First-principles data

BVO4 [I-4, No. 82], substitutional F impurity at the O site, 1 in 16 by PBEsol (remark: doubtful) → largest spin moment on one atom 0.622 μB
AgCrS2 (silver chromium disulfide) [R3m, No. 160], (11-20) face, 3.5 Å film by PBEsol → largest spin moment on one atom 2.807 μB
GeSi2O6 [C2, No. 5], substitutional N impurity at the O site (site 2 of 3), 16.7% N by PBEsol (remark: doubtful) → largest spin moment on one atom 0.540 μB
Ba2LaRuO6 [R-3, No. 148] by HSE06 → largest spin moment on one atom 2.192 μB; vs expt.: Ba2LaRuO6 (P-1): ordered moment 1.96 μB (powder, for Ru, neutron diffraction)